Simulation summary

Task: estimate the PBEsol+DMFT result for cubic TiAuAl [F-43m].
Answer: maximum dynamically screened moment of a d shell in the paramagnetic state 0.060 Bohr magnetons and max. d-shell μ_inst 1.637 Bohr magnetons

Task: estimate the PET-OMat-S (machine-learned potential) result for a substitutional bismuth impurity at the tellurium site in cubic K3TeH [Pm-3m] (1 out of 8).
Answer: substitution energy 2.33 eV

Q: What does HSE12s give for the (11-20) surface of rhombohedral InAu2Sb [R-3m] (film thickness 10.4 Å)?
A: The mean density of states in a window of roughly ±0.2 eV centred on EF is 0.454 states/eV per atom.

Q: What does PBEsol give for Si substituting for P (10-fold site) in Cs3RbCu2P2 [Pm] (1 in 8)?
A: The calculated ε(lowest unoccupied) − ε(highest occupied) is 0.119 eV.

Q: What does AM05 give for a substitutional germanium impurity at the arsenic site (8-fold site) in tetragonal CsMg4As3 [P4/mmm] (1 out of 12) (remark: doubtful: it includes the strain energy of another functional's geometry)?
A: The substitution energy is 1.72 eV.

Q: What does M06-SX give for monoclinic KNiCl3 [C2/m] (remark: doubtful: the run may have ended in a false, metastable or unconverged electronic or spin state)?
A: The maximum site-projected spin moment is 1.569 Bohr magnetons.

Task: estimate the r2SCAN result for In3Ga2P2As3 [C2].
Answer: average volume per atom 25.0 A^3/atom

Task: estimate the PBEsol result for a substitutional boron impurity at the germanium site in orthorhombic ZnGePAs [I212121] (1 out of 8).
Answer: substitution energy 0.84 eV

Task: estimate the r2SCAN result for Ta2V2GaGe [C2/m].
Answer: mean density of states in a window of roughly ±0.4 eV centred on EF 0.636 states/eV per atom, GH 112.4 GPa, E_Hill 283.9 GPa, TaVGa–TaVGe mixing energy (Imma endmembers as reference) -19.76 meV atom⁻¹, νH 0.263 and longitudinal sound velocity vl (polycrystalline) 5.597 km/s

Task: estimate the vdW-DF-cx result for the (100) surface of tetragonal LaY2In [I-4m2] (film thickness 9.5 Å) (remark: doubtful: it includes the strain energy of another functional's geometry).
Answer: surface energy 1.20 J/m2

Task: estimate the r2SCAN+rVV10 result for the (100) surface of tetragonal CaGa2Al2 [P4/nmm] (film thickness 4.3 Å).
Answer: E_vac − EF 4.02 eV

Q: What does PBEsol give for a neutral zinc-on-zirconium antisite (site 2 of 2) in tetragonal ScZr4Zn5 [P4/mmm] (supercell size: 40 atoms)?
A: The mean density of states in a window of roughly ±0.4 eV centred on EF is 0.720 states/eV per atom.

Q: What does r2SCAN give for a neutral manganese-on-gallium antisite in tetragonal MnGaSi [I4/mmm] (supercell size: 30 atoms)?
A: The average outward relaxation of the first-neighbor shell around the defect is -0.011 Å and the maximum atomic displacement in the host lattice is 0.078 Å.

Task: estimate the LDA result for an isolated sheet of orthorhombic ZrF4 [Ccce] (3-layer).
Answer: ionization energy 10.18 eV

Task: estimate the r2SCAN result for a substitutional nickel impurity at the gold site (14-fold site) in tetragonal Ca4Au3Sb [I4/mmm] (1 out of 12).
Answer: mean density of states in a window of roughly ±0.4 eV centred on EF 0.473 states/eV per atom, spin polarisation near the Fermi level -9.77 % and maximum site-projected spin moment 0.608 Bohr magnetons

Q: What does r2SCAN+rVV10 give for Pb2RuBiO6 [P21/c] (remark: not the ground state)?
A: The magnetization M is 0.30 μ_B/atom.

Task: estimate the DSH result for a substitutional antimony impurity at the copper site in orthorhombic CuSiO3 [Pmma] (1 out of 8) (remark: not the ground state; doubtful: the run may have ended in a false, metastable or unconverged electronic or spin state).
Answer: calculated width of the largest electronic gap close to EF 5.033 eV and calculated ε(lowest unoccupied) − ε(highest occupied) 0.960 eV
In experiments on undoped CuSiO3 (dehydrated dioptase, R-3), the band gap is 3.52 eV (powder, 300 K, UV-VIS reflectance).

Q: What does HSE06 give for a neutral tin-on-gold antisite (site 3 of 3) in tetragonal Pd7Au6Sn3 [P4/mmm] (supercell size: 32 atoms)?
A: The mean density of states in a window of roughly ±0.4 eV centred on EF is 0.271 states/eV per atom.

Q: What does r2SCAN+SOC give for a neutral antimony vacancy (4-fold site) in tetragonal Sr2LaRh4Sb3 [P-4m2] (vs. pure elements, 30 atoms/cell) (remark: doubtful: it includes the strain energy of another functional's geometry)?
A: The formation enthalpy is 3.23 eV.

Q: What does SCAN give for the (10-10) surface of CsKNa2Te2 [P-3m1] (18.5 Å film)?
A: The electron affinity is 2.51 eV.

Task: estimate the LDA result for a neutral cobalt vacancy in tetragonal CaCoMnGe2 [I-4m2] (supercell size: 25 atoms).
Answer: mean density of states in a window of roughly ±0.4 eV centred on EF 0.644 states/eV per atom, spin polarisation near the Fermi level -0.78 %, net spin magnetic moment per cell 13.63 Bohr magnetons and maximum site-projected spin moment 3.232 Bohr magnetons

Task: estimate the LDA result for a neutral manganese-on-sulfur antisite in trigonal MnS2O6F2 [P-3] (vs. pure elements, 33 atoms/cell) (remark: doubtful: it includes the strain energy of another functional's geometry).
Answer: formation enthalpy 0.06 eV

Task: estimate the HSE06 result for the (010) surface of monoclinic Mn2Ag2AlS6 [C2/m] (film thickness 5.1 Å).
Answer: mean density of states in a window of roughly ±0.2 eV centred on EF 0.134 states/eV per atom, spin polarisation near the Fermi level 100 % and maximum site-projected spin moment 3.623 Bohr magnetons

Q: What does r2SCAN give for Co2Ag2Cu [C2/m]?
A: The calculated electronic band gap is 0.00 eV.

Q: What does vdW-DF-cx give for Cs3RbPd2Se4 [Cm]?
A: The hole effective mass (harmonic mean over directions) is 1.224 m0.

Task: estimate the LDA result for an isolated sheet of monoclinic TlAu3O6 [C2/m] (1L).
Answer: cleavage energy Ecl 0.65 J/m2

Q: What does PET-OMat-S (machine-learned potential) give for a neutral nickel vacancy in hexagonal Hf3Rh3Ni2B [P-62m] (vs. pure elements, 27 atoms/cell)?
A: The formation enthalpy is 1.45 eV.

Q: What does rVV10 give for monoclinic ZrMoS2Te2 [Cm]?
A: The lowest zone-center optical phonon frequency (negative if imaginary) is 79.63 1/cm.

Task: estimate the PBEsol result for a substitutional indium impurity at the scandium site (12-fold site) in tetragonal Y2Sc2O [P4/mmm] (1 out of 12).
Answer: mean density of states in a window of roughly ±0.4 eV centred on EF 1.056 states/eV per atom

Task: estimate the PBEsol result for the (010) surface of monoclinic Ni2GaS3 [Cc] (film thickness 16.2 Å).
Answer: mean density of states in a window of roughly ±0.2 eV centred on EF 0.735 states/eV per atom

Task: estimate the MS-B86bl result for orthorhombic Pd2SnP [Pnma] (remark: doubtful: it includes the strain energy of another functional's geometry).
Answer: formation enthalpy -0.46 eV atom⁻¹

Q: What does HISS give for the (11-20) surface of MoNiCu [P-6m2] (6.1 Å film)?
A: The mean density of states in a window of roughly ±0.2 eV centred on EF is 0.676 states/eV per atom.